Computed values

crystal & space group & case & theory & remark & calculated lowest direct band-gap energy E_dir [eV] & lab value \\
\hline
ZrSiC2 & P63mc, No. 186 & (11-20) face, 8.2 Å film & DFT-PBEsol & doubtful: the cells may differ in a second way, such as a distortion that only some of them made, so their differences needn't come from the stated change & 0.947 & - \\
zinc-blende SiC & - & (110) face, 6.2 Å film, hydrogen-capped & PBE0@PBE & - & 4.098 & bulk SiC (3C, F-43m): smallest direct gap = 6.0 eV (298 K) \\
Si2N2O & - & (110) film, about 9 Å thick, with As for the outermost N & HSE06@PBE & - & 2.186 & - \\
cadmoselite (CdSe) & - & - & RPBE & - & 0.824 & band gap = 1.74 eV (300 K) \\
CsRbSiBrI5 & Imm2, No. 44 & (010) face, 11.9 Å film & HSE06@PBE & - & 1.127 & - \\
ordered Mg0.5Zn0.5O & R-3m, No. 166 & (11-20) face, 9.0 Å film & GLLB-SC & - & 3.510 & Mg0.5Zn0.5O (alloy, P63mc): band gap = 4.5 eV (film) \\
ordered AlP0.5As0.5 & P3m1, No. 156 & (11-20) face, 7.9 Å film & DFT-PBEsol & - & 1.761 & - \\
ordered Hf0.5Ti0.5O2 & Pmma, No. 51 & (100) face, 7.8 Å film & DFT-PBE & - & 2.783 & - \\
ordered MoS1.5Se0.5 & Pm, No. 6 & 2D form, 4 layers & SCAN & doubtful: the gap is so narrow that the bands may be crossed or inverted & 0.385 & - \\
Cd2HgS2Se & P3m1, No. 156 & (11-20) face, 8.5 Å film & HSE06@PBE & - & 1.963 & - \\
W2S3Se & Pm & sheet, 2 layers & HSE06@PBE & - & 2.026 & - \\
MoSeTe & Pm & - & DFT (LDA) & - & 1.067 & - \\
ordered Hf0.5Zr0.5O2 & Cmmm, No. 65 & - & hybrid DFT (HSE06) & - & 5.290 & - \\
Hf2ZrTiS8 & P2/m & - & r2SCAN+D3(BJ) & - & 0.848 & - \\
B1 AlN & - & - & HSE06+D3(BJ) & - & 7.179 & AlN (F-43m): smallest direct gap = 5.93 eV (film, spectroscopic ellipsometry) \\
GaGeTe & R-3m & - & hybrid DFT (HSE06) & - & 0.694 & - \\
Sc2InN3 & - & (001) thin film, about 10 Å thick ({110} on the underlying cubic axes), with Al for the outermost Sc & hybrid DFT (HSE06) & - & 0.983 & - \\
MgHg2S3 & P3m1, No. 156 & (11-20) face, 8.2 Å film & PBEsol+D3(BJ) & - & 1.341 & - \\
Mg2SnZn3S3Se3 & P31m, No. 157 & (10-10) face, 18.1 Å film & HSE06@PBE & - & 1.936 & - \\
alpha-GeSe & - & 2D form, 4 layers & DFT (LDA) & - & 0.796 & GeSe (Pnma): smallest direct gap = 1.52 eV (nanostructure, 4 layers, diffuse reflectance) \\
Mg2PCl & P3m1, No. 156 & (11-20) face, 11.9 Å film & TPSS & - & 1.768 & - \\
BaSrF2I2 & P21/m & (010) surface, 6.8 Å film & HSE06@PBE & - & 4.963 & - \\
alpha-NaN3 & - & (100) face, 11.8 Å film & DFT (LDA) & - & 4.121 & - \\
AlAs & - & (110) thin film, about 14 Å thick & DFT (r2SCAN) & - & 1.724 & - \\
2H-Si0.5Ge0.5 & - & - & HSE06@PBE & - & 1.069 & - \\
rock-salt BaO & - & (110) face, 7.9 Å film & DFT-PBE & - & 1.727 & bulk BaO (NaCl type, Fm-3m): smallest direct gap = 3.98 eV (single crystal, 2 K, direct gap at X point) \\
BiSbTe3 & R3m, No. 160 & 2D form, 2 layers & LDA (VWN) & - & 0.464 & - \\
LaBiS3 & P3m1, No. 156 & (11-20) face, 4.6 Å film & HSE06@PBE & - & 2.308 & - \\
In3P2As & Imm2, No. 44 & (100) face, 6.3 Å film & PBE0 & - & 2.306 & - \\
InAl2PAs2 & Cm, No. 8 & (010) face, 4.1 Å film & DFT-PBEsol & - & 1.903 & - \\
AgGaSbCl & R3m, No. 160 & (11-20) face, 4.4 Å film & DFT (LDA) & - & 2.123 & - \\
1T-HfSe2 & P-3m1 & sheet, 2 layers & DFT-PBEsol & - & 1.418 & bulk HfSe2 (1T, P-3m1): smallest direct gap = 2.02 eV (reflectivity) \\